Computed values

Compound & Space group & System & Method & Remark & Result & experimental value \\
\hline
TlNaSe$_2$S & Cm & - & GGA-PBEsol & - & ω$_{max}$(Γ) of the simulation cell 319.9 cm⁻¹; ΔH$_{mix}$ relative to NaTlS$_3$ (Cm) and NaTlSe$_3$ (Cm) 32.75 meV per atom & - \\
VHfS$_2$Se$_2$ & C2/m & - & rVV10 & - & formation energy per atom -1.11 eV/atom & - \\
LiCsO$_2$Cl & Cm & - & r²SCAN & - & D$_{calc}$ 2.920 g/cc; mean NN distance 2.033 angstrom; lattice constant a 8.799 angstrom; b 3.781 angstrom; interaxial angle β in the conventional cell 118.5 °; average of the 7 shortest interatomic distances from the Li site 2.671 angstrom & - \\
Mo$_2$WS$_4$Te$_2$ & Cm & uniaxial strain ε = -1% along [010] & rVV10 & - & maximum first-shell bond length around sulfur 2.453 angstrom; mean lateral strain ε$_{lat}$ 0.256 % & - \\
BaCu3O4 & Cmmm & +2% biaxial strain in the (010) plane & BEEF-vdW & - & V/N 16.2 A^3/atom & unstrained BaCu3O4 (Cmmm): volume = 14.97 Å³/atom (diffraction) \\
Ta$_2$W$_3$C$_5$ & P$\bar{6}$m2 & - & GGA-PBEsol & - & V/N 10.7 A^3/atom & - \\
Ni$_3$La$_2$Ge & P$\bar{6}$m2 & biaxial ε$_∥$ = -1%, (0001) plane & HSE & - & calculated E$_g$ 0.00 eV & - \\
Ga2Se3 & I41md & - & HISS & - & V/N 28.0 A^3/atom & Ga2Se3 (Cc): volume = 24.56 Å³/atom (diffraction) \\
Ge$_4$S$_7$O & P1 & - & GGA-PBEsol & - & formation energy per atom -0.43 eV/atom & - \\
rhombohedral Au$_{3}$InSnBi & R3, rhombohedral & - & MACE-MPA-0 (machine-learned potential) & without LO-TO splitting & top zone-centre optical mode 132 cm⁻¹ & - \\
Rb$_2$SiGeH$_6$ & Pm & - & HSE & - & calculated lowest direct bandgap 3.228 eV & - \\
CuPt$_2$W & P4/mmm & biaxial ε$_∥$ = +0.75%, (100) plane & r2SCAN+SOC & - & average DOS within approximately ±0.2 eV of the Fermi level 0.436 states/eV per atom; average v$_F$ 5.494 10⁵ m/s; energy difference ΔE with respect to the unstrained lattice 2.302 meV per atom; mean in-plane normal stress in the tension-positive convention 3.297 GPa & - \\
MoTaS$_3$Te & P3m1 & biaxial ε$_∥$ = -1%, (0001) plane & OFR2 & doubtful: the run may have ended in a false, metastable or unconverged electronic or spin state & average DOS within approximately ±0.2 eV of the Fermi level 0.811 states/eV per atom; largest local spin magnetic moment μ$_{spin}$ 0.008 μ_B & - \\
Ni3Sn & I4/mmm & - & PBEsol+DMFT & - & maximum long-time d-shell magnetic moment in the paramagnetic phase 0.134 μ_B; maximum equal-time d-shell moment 0.981 μ_B; quasiparticle mass renormalization 1.516 & - \\
Cu$_3$HfS$_4$ & I$\bar{4}$2m & - & PET-MAD-S 1.6 (machine-learned potential) & - & arithmetic mean of the Voigt and Reuss shear moduli 17.30 GPa; polycrystalline Young's modulus (Hill) 48.51 GPa; C$_{11}$ 98.26 GPa; C$_{12}$ 76.01 GPa; C$_{13}$ 74.30 GPa; C$_{33}$ 96.36 GPa & - \\
SbRh$_3$ & Pm$\bar{3}$m & - & SCAN & - & average DOS within approximately ±0.2 eV of the Fermi level 0.429 states/eV per atom; average v$_F$ 3.861 10⁵ m/s & - \\
CdRuSrH$_6$ & Cm & - & rev-vdW-DF2 & doubtful & electron band mass 0.82 m_0 & - \\
B20-type RhGe & - & - & LDA & doubtful: the average over energy may be far from the value at the Fermi level itself, and can even change the other way & average DOS within approximately ±0.2 eV of the Fermi level 0.249 states/eV per atom & - \\
Mo$_3$HfS$_5$Te$_3$ & P3m1 & - & rVV10 & - & lowest optical-branch frequency at the BZ center (negative for an imaginary mode) 14.28 cm⁻¹ & - \\
Ga$_2$In$_2$PAs$_3$ & P3m1 & P = 2 GPa & r²SCAN & - & lowest optical-branch frequency at the BZ center (negative for an imaginary mode) 38.97 cm⁻¹ & - \\
In$_2$Al$_5$As$_5$Bi$_2$ & R3m & - & GGA-PBEsol & without LO-TO splitting & top zone-centre optical mode 353 cm⁻¹ & - \\
Pd$_5$Ge & C2/m & - & LDA (VWN) & - & calculated E$_g$ 0.00 eV & - \\
In2Al3P5 & I-4m2 & - & r²SCAN & doubtful & electron band mass 0.34 m_0 & - \\
cubic TiS$_2$ & - & - & LDA & - & V/N 17.9 A^3/atom & TiS2 (C2/m): volume = 39.12 Å³/atom (diffraction) \\